Q: What does rigid-ion Morse (force field) give for MgO (at 5 GPa)?
A: The cell volume per atom is 9.3 Å³ per atom.
As measured, MgO (Fm-3m) at ambient pressure has a volume of 9.34 Å³/atom (diffraction).

Q: What does r2SCAN give for cubic AlLa (space group No. 221)?
A: The cell volume per atom is 27.7 Å³ per atom.

Q: What does PET-OMat-S (machine-learned potential) give for tetragonal GeBi<sub>2</sub>Se<sub>2</sub>Te<sub>2</sub> (space group No. 119)?
A: The cell volume per atom is 31.6 Å³ per atom.

Task: estimate the PBE+D3(BJ) result for 2H-WSSe.
Answer: cell volume per atom 18.5 Å³ per atom